First-principles data

[r2SCAN+rVV10] Tl4CaI2Br4 in P4/mnc: density = 6.32 g/cm³, energy above competing phases = 47 meV/atom, cohesive energy = 3.06 eV/atom
[r2SCAN+rVV10] Ag4 As2 K1 in R-3m, no. 166: spin polarisation of the current, negative for the minority spin = 0.0 %, root-mean-square Fermi velocity = 6.53 10⁵ m/s, lowest plasma frequency of any direction = 0.60 eV, resistivity times mean free path = 25.5 10⁻¹⁶ Ω m², resistivity times mean free path, along the best axis = 17.2 10⁻¹⁶ Ω m², resistivity times mean free path, along the worst axis = 880.3 10⁻¹⁶ Ω m²
[r²SCAN] Al1 Na1 O8 Si3 in P-4, no. 81: formation energy = -2.98 eV/atom; vs measured: Al1 Na1 O8 Si3 (low albite, P-1): formation enthalpy = -3935.1 kJ/mol, or -3.1373 eV/atom (298 K, from the elements, adjusted for consistency with phase equilibria)
[a calculation of effective masses (r2SCAN on HSE06's structure, without spin-orbit coupling)] BaCuSbSe3 in Cc: mean hole mass = 0.39 mₑ, density-of-states mass of the electrons = 1.37 mₑ, electron mass in the lightest direction = 0.11 mₑ, electron mass in the heaviest direction = 4.16 mₑ, electrons' distance to the next band at their edge = 0.25 eV, density-of-states mass of the holes = 0.66 mₑ
[r²SCAN] In1 Sn2 Yb2 in Cmmm, no. 65: shear modulus = 30 GPa, Young's modulus = 75 GPa
[r2SCAN+rVV10] Ca1 Rh2 Si2 in I4/mmm, no. 139: width of the hyperbolic range of photon energy = 0.00 eV, chroma C* = 9, lightness L* = 76, redness a* = 0.00, yellowness b* = 9, least plasma energy over polarisations = 4.18 eV
[r2SCAN+rVV10] As1 F6 K1 in P3m1, no. 156: volume = 15.3 Å³/atom; vs measured: As1 F6 K1 (R-3): volume = 14.17 Å³/atom (291 K, diffraction)
[HSE06] Cd1 H2 O2 in Fdd2, no. 43: computed band gap = 3.57 eV; vs measured: Cd1 H2 O2 (P-3m1): band gap = 4.45 eV (nanostructure, 40 nm, optical absorption)
[r2SCAN+rVV10] AgTi3S6 in R-3: formation energy = -1.36 eV/atom
[r2SCAN, with a core hole] Pm2Pt4P3 in I-4m2: mean Pt 4f7/2 binding energy with a core hole = 72.25 eV, range of the Pt 4f7/2 binding energies over the sites = 0.16 eV
[PBEsol] Ni2 P1 Si1 Y1 in I4mm, no. 107: phonon-limited resistivity at 300 K = 12.7 μΩ cm
[r²SCAN] Ge3 Mo3 O16 Zn4 in Pmc21, no. 26: volume = 10.7 Å³/atom
[r2SCAN+rVV10] Ag2 La1 Lu1 Te4 in Cmm2, no. 35: static dielectric constant = 17.1
[r2SCAN+rVV10] Br3 Ge1 K1 in Cc, no. 9: density = 3.52 g/cm³, cohesive energy = 3.03 eV/atom
[derived from a calculation of effective masses (r2SCAN on HSE06+D3's structure, without spin-orbit coupling)] WS2 in R3m: mean electron mass within the layers in r2SCAN = 0.59 mₑ
[r2SCAN+D4] Br1 P1 Se1 in P21/c, no. 14: formation energy = -0.20 eV/atom